First-principles data

Compound  Symmetry  Case  Functional  Remark  Result  experimental value
NiAs-type CrSb  No. 194  (10-10) surface plane, 10.3 Å film  r2SCAN+rVV10  -  electron work function 5.09 eV  -
CdCoTe2  No. 160  (11-20) surface plane, 6.4 Å film  PBE  not the ground state; doubtful: it includes the strain energy of another functional's geometry  specific surface energy 0.20 J m⁻²  -
ordered Sn0.5Ge0.5  No. 166  (0001) surface plane, 14.3 Å film, hydrogen-capped  PBE  -  electron work function 4.55 eV  -
PtSe2  -  sheet  HSE06@PBE  -  VBM depth below vacuum 6.08 eV  -
InGaAl2O6  Cm  neutral Al vacancy (6-fold site), 30-atom cell  LDA  -  total spin magnetic moment of the cell 3 Bohr magnetons; max. atomic spin moment m_s 0.642 Bohr magnetons  -
2H-SiC  No. 186  -  HSE06@PBE  -  theoretical band gap 3.22 eV  band gap 3.2 eV (2H)
MoSi3C4  No. 156  -  PET-MAD-S 1.6 (machine-learned potential)  -  enthalpy of formation -0.05 eV/atom  -
HfSnPt2S8  -  sheet  PBE  doubtful: it includes the strain energy of another functional's geometry  mixing energy relative to isostructural HfPtS4 and SnPtS4 sheets 19.68 meV/atom  -
PdNiSi2  No. 31  (100) surface plane, 6.8 Å film  r2SCAN  -  D(E) averaged from about 0.2 eV below to about 0.2 eV above E_F 0.380 states/eV per atom  -
TaNbN  No. 129  neutral V_{Ta}, 24-atom cell, from the pure elements  SevenNet-l3i5 (machine-learned potential)  doubtful: it relaxed to a cell whose proportions differ from the given one's by over 8%  formation energy 2.08 eV  -
ordered Sc0.5In0.5N  No. 166  -  PBE  -  lowest zone-center optical phonon frequency (negative if imaginary) 124.4 cm⁻¹; relative permittivity ε_r (electronic contribution, averaged over directions) 9.219; orientationally averaged refractive index in the long-wavelength limit 3.036; Δn (n_e − n_o) -0.071  -
Cd2ZnSTe2  No. 44  (010) surface plane, 8.6 Å film  LDA  -  specific surface energy 0.40 J m⁻²  -
BaSrF2ClI  No. 6  Te_{Cl} (9-fold site), 12.5% Te  PBEsol  -  total spin magnetic moment of the cell 1 Bohr magnetons; max. atomic spin moment m_s 0.517 Bohr magnetons  -
Si6GeC3Sn2  No. 8  -  PET-OMat-S (machine-learned potential)  -  enthalpy of formation 0.35 eV/atom  -
GeO  P4/nmm  neutral O vacancy, 32-atom cell, Ge-rich  rev-vdW-DF2  doubtful: the cell's symmetry or starting geometry may have kept it from a lower structure  formation energy 1.72 eV  -
monoclinic KO3Cl  P21/m  -  r2SCAN  -  volume 16.9 Å^3/atom  volume 17.05 Å³/atom (diffraction)
ZnGeN2  R3m  -  PET-MAD-S 1.6 (machine-learned potential)  -  bulk modulus 160 GPa  -
Pt7Au  No. 225  -  r2SCAN  -  D(E) averaged from about 0.4 eV below to about 0.4 eV above E_F 1.222 states/eV per atom; ω_max(Γ) of the simulation cell 194.2 cm⁻¹  -
WMoO6  P21  -  r2SCAN0  -  theoretical largest gap near E_F 3.475 eV; theoretical energy gap between occupied and unoccupied states 3.475 eV  -
Pt5TlSi  P4/mmm  In substituting for Tl, under +2.25% of biaxial strain in the (001) plane (on the ordered crystal's own axes), 1 in 4  PBEsol  -  unit-cell edge length a 4.048 Å; unit-cell edge length c 6.928 Å; average distance from the dopant site to its 12 nearest neighbors 2.860 Å; ΔV/V (per-atom volumes) -0.415 %  -
NaLi3V4O12  No. 5  -  SCAN  doubtful: it includes the strain energy of another functional's geometry  enthalpy of formation -2.59 eV/atom  -
ordered Mg0.5Cd0.5Se  No. 156  (11-20) surface plane, 6.5 Å film  PBEsol  -  electron affinity 3.73 eV  -
Hf2AlRu3  No. 164  -  PET-OMAD-S (machine-learned potential)  -  enthalpy of formation -0.77 eV/atom  -
hcp Cu  P63/mmc  (0001) surface, 19.1 Å film  revPBE  -  electron work function 4.65 eV  Cu (phase not stated): work function 4.65 eV (polycrystal or average over low-index faces)